Simulation summary

Experiment gives CaSnO3 (Pnma) a band gap of 4.4 eV (powder, diffuse reflectance). We ran r2SCANh+SOC on calcium stannate (CaSnO₃) (C2/m, monoclinic) and found that its computed band gap is 3.8 eV.

When Mo₂CSi (Imm2, orthorhombic) is calculated with HSE06 (remark: doubtful: the cells may differ in a second way, such as a distortion that only some of them made, so their differences needn't come from the stated change), the electronic DOS in a window of about ±0.2 eV centered on the Fermi energy is 0.427 states/eV per atom and the average Fermi velocity is 4.869 10⁵ m/s.

We ran LDA on InB₃P₃As (P3m1, trigonal) (remark: without LO-TO splitting) and found that its highest-frequency Γ mode without LO–TO splitting is 786 cm^-1.

We ran r2SCAN on TaAl₅ (P4/mmm, tetragonal) and found that its c-axis resistivity scaling figure of merit (ρ0λ) is 9.177 10⁻¹⁶ Ω m².

When BaSrCuO2Se (I4/mmm) (+1.5% biaxial strain in the (001) plane) is calculated with HSE06, the average volume per atom is 19 Å^3/atom.

When GaAlP₂ (R3m, rhombohedral) ((0001) in-plane biaxial strain of +0.75%) is calculated with N12, the average volume per atom is 20 Å^3/atom.

When GeTiO₄ (Pmmm, orthorhombic) (at the lattice parameters of GeSiO₄) is calculated with CAM-B3LYP, the computed band gap is 6.7 eV.

When MgZnSe₂ (P-4m2, tetragonal) (at 6 GPa) is calculated with LAK, the computed Eg^dir is 3.171 eV.

When InGa3AlSb5 (R3m) (+2% biaxial strain in the (0001) plane, other dimensions held) is calculated with GAM, the strain-induced change in total energy is 6.863 meV/atom and the mean in-plane stress (negative in compression) is 1.720 GPa.

When FeMoAl (P-3m1, trigonal) is calculated with MACE-MPA-0 (machine-learned potential) (remark: not the ground state), the θD^el is 387.5 K.

We ran rev-vdW-DF2 on CdMg2S2Se (R3m) (at 8 GPa) and found that its average volume per atom is 23 Å^3/atom.

When PtRuCuAl (P4₂/mmc, tetragonal) (at the lattice parameters of PtAgCuAl) is calculated with HSE06, the electronic DOS in a window of about ±0.2 eV centered on the Fermi energy is 0.862 states/eV per atom.

We ran HSE06+D3 on Au₂In₂Se₃S (Pm, monoclinic) and found that its mean In-site bond distance (CN = 4) is 2.591 Å.

When Ba6MgZnS8 (R32) is calculated with HSE06, the theoretical density is 4.112 g/cm3, the average nearest-neighbor distance ⟨dNN⟩ is 2.751 Å, the lattice parameter a is 9.291 Å, the c is 18.96 Å and the S-site bond distance averaged over the first neighbor shell is 2.922 Å.

We ran SCAN0 on Mg₄SnGeO₈ (F-43m, cubic) and found that its computed band gap is 5.5 eV.

We ran LDA on CoPdNi₂ (R3m, rhombohedral) ((0001) in-plane biaxial strain of -1.2%) and found that its magnetic moment is 0.8 μB/atom.